First-principles data

r2SCAN run on Pt [Fm-3m], +2% uniaxial strain along [001] finished: volume = 15 Å³/atom; vs measured: unstrained Pt (Fm-3m): volume 15.09 Å³/atom (diffraction)
r2SCAN run on SnGeSi4 [Cm] finished: volume = 23 Å³/atom
LDA run on Hf2SiPTe2 [P-4m2] (remark: doubtful: it includes the strain energy of another functional's geometry) finished: energy of formation = -0.9 eV/atom
PBEsol run on GeSiO4 [I41md], +2% uniaxial strain along [110] finished: volume = 9 Å³/atom
HSE06 run on HfTaRh2 [P-1] (remark: doubtful: the cell and its end members may not have kept one structure) finished: energy of mixing from TaRh and HfRh in the P21/m structure = 16.60 meV/atom
MACE-MPA-0 (machine-learned potential) run on As2Te2Se [Immm] finished: bulk modulus = 39 GPa
HSEsol run on CaYSn2 [Amm2] finished: calculated band gap = 0.0 eV
HSE06 run on CaLuSeS [R3m] finished: elastic Debye temperature = 332.8 K
r2SCAN+rVV10 run on chalcopyrite CdSiAs2 [I-42d], +3% shear strain between [110] and [001] finished: calculated smallest direct gap = 1.069 eV; vs measured: unstrained CdSiAs2 (I-42d): band gap 1.6 eV
BEEF-vdW run on CuGaCl4 [I-4] (remark: doubtful) finished: hole mass (harmonic mean over directions) = 6.973 m_e
PBEsol+SOC run on NiCN2 [Cmcm] finished: calculated band gap = 0.2 eV
AM05 run on Ba2LaRuO6 [P-1] (remark: not the ground state) finished: largest spin moment on one atom = 1.940 μB; vs measured: ordered moment 1.96 μB (powder, for Ru, neutron diffraction)
PBEsol run on MoAu [Pmmn] finished: resistivity times mean free path, ρλ (in the basal plane) = 8.690 10⁻¹⁶ Ω m², resistivity times mean free path, ρλ (along c) = 14.44 10⁻¹⁶ Ω m²
r2SCAN run on La2Ni2SiAs [P-6m2] finished: resistivity from phonons at 300 K (in the basal plane) = 24.89 μΩ cm, resistivity from phonons at 300 K (along c) = 587.3 μΩ cm, electron-phonon coupling constant λ = 0.270, electrons' mean free path at 300 K = 7.590 nm
WC run on Li4HgSb2 [R-3m] finished: calculated band gap = 0.5 eV
r2SCAN+rVV10 run on AuInI4 [I-4] (remark: doubtful: it includes the strain energy of another functional's geometry) finished: energy of formation = -0.6 eV/atom